DFT results

Within DFT-PBEsol, MgZrNi (P6̄2m, #189) is found to have an atomic volume of 16.9 Å^3/atom.
Within DFT (r2SCAN), alpha-Y2Si2O7 (P-1) is found to have a lowest q = 0 optical phonon frequency ν_opt (minus sign if imaginary) of 54.62 cm^-1, a relative permittivity ε_r (electronic contribution, averaged over directions) of 3.286 and a long-wavelength refractive index n_∞ averaged over polarisation directions of 1.813. In experiments on Y2Si2O7 (phase not stated), the refractive index is 1.731 (at 589 nm, least principal value).
Within TASK, NaCuBi₂O₂Se₂ (P4̄m2, #115) is found to have a theoretical E_g (direct) of 1.297 eV.
CuGa4AlTe8 (P-42m) (+1.5% uniaxial strain along [001]) was studied in PET-OMat-S (machine-learned potential), where its elastic strain energy equals 0.706 meV atom⁻¹ and its uniaxial stress (+ tensile, − compressive) equals 0.486 GPa.
Within DFT (LDA), Nb₅CuAl₄ (P4/mmm, #123) is found to have a mean density of states in a window of roughly ±0.2 eV centred on E_F of 0.605 states/eV per atom.
Within hybrid DFT (HSE06), UAuCu₄ (F4̄3m, #216) is found to have a mean density of states in a window of roughly ±0.2 eV centred on E_F of 1.096 states/eV per atom, a spin polarization near E_F of 61.30 % and a largest local spin magnetic moment μ_spin of 1.817 μB.
Within DFT-PBEsol, BaSrAu₂Sn (C2, #5) (Imm2 order with 100% unlike pairs) is found to have an atomic volume of 28.0 Å^3/atom.
Within DFT-PBEsol, Ti₆NiAl (Pm3̄, #200) (-0.5% biaxial strain in the (001) plane) is found to have a mean density of states in a window of roughly ±0.2 eV centred on E_F of 1.353 states/eV per atom, an elastic strain energy of 0.497 meV atom⁻¹ and an avg. in-plane stress (+ = tension) of -1.122 GPa.
Within vdW-DF-C09, TaNbIr₆ (P6̄m2, #187) (+4.5% biaxial strain in the (0001) plane) is found to have a theoretical bandgap of 0.00 eV.
Ag₁₂Al₅In (P6̄2m, #189) was studied in r2SCAN+SOC, where its theoretical bandgap equals 0.00 eV.
PbCdSn₂Se₄ (Cmme, #67) was studied in TM (remark: doubtful: it includes the strain energy of another functional's geometry), where its ΔE relative to the I4/mmm configuration equals 8.423 meV atom⁻¹.
Al₃LuSc₂O₉ (P3m1, #156) was studied in DFT (r2SCAN), where its formation energy from the elements equals -3.28 eV/atom.
Within DFT (r2SCAN), AgScSe₂ (P3m1, #156) is found to have an atomic volume of 23.9 Å^3/atom.
Within hybrid DFT (HSE06), MgHfNbC (P2/m, #10) is found to have a formation energy from the elements of -0.45 eV/atom.
Within DFT (r2SCAN), platinum diarsenide (Pa3̄, #205) is found to have an atomic volume of 18.1 Å^3/atom. As measured, it has a volume of 17.70 Å³/atom (diffraction).
Within DFT (r2SCAN), Zn₄S₃Te (R3m, #160) (at 4 GPa) is found to have a theoretical E_g (direct) of 0.830 eV.
Mo2CoAl3 (R-3m) was studied in SevenNet-l3i5 (machine-learned potential), where its polycrystalline shear modulus in the Voigt-Reuss-Hill approximation equals 85.62 GPa, its polycrystalline Young's modulus (Hill) equals 228.5 GPa, its C11 equals 324.8 GPa, its C12 equals 187.3 GPa, its C13 equals 159.7 GPa and its C33 equals 408.0 GPa.
Co₂AuSn (P4/mmm, #123) was studied in DFT (r2SCAN) (remark: doubtful: it relaxed to a cell whose proportions differ from the given one's by over 8%), where its formation energy from the elements equals 0.17 eV/atom.
Co2AlSn2 (P-3m1) (+1% biaxial strain in the (10-10) plane) was studied in BLYP, where its mean density of states in a window of roughly ±0.2 eV centred on E_F equals 0.500 states/eV per atom, its elastic strain energy equals 1.441 meV atom⁻¹ and its avg. in-plane stress (+ = tension) equals 1.353 GPa.
Within LDA (VWN), UNi4Al (F-43m) is found to have a mean density of states in a window of roughly ±0.2 eV centred on E_F of 1.482 states/eV per atom.
Within r2SCAN+rVV10, Sr₃TiGeO₇ (I4mm, #107) is found to have a hole eff. mass (directional harmonic avg.) of 1.569 m_e.
Within MACE-MPA-0+D3(BJ) (machine-learned potential), selenium trioxide (Ama2, #40) is found to have an atomic volume of 16.4 Å^3/atom. Experimentally, SeO3 (P-421c) has a volume of 15.32 Å³/atom (diffraction).
RuCoPt₂Al₆ (P3m1, #156) was studied in DFT-PBEsol, where its atomic volume equals 15.1 Å^3/atom.
Within GAM, Si₁₃C (Imm2, #44) (at 20 GPa) is found to have an atomic volume of 15.8 Å^3/atom.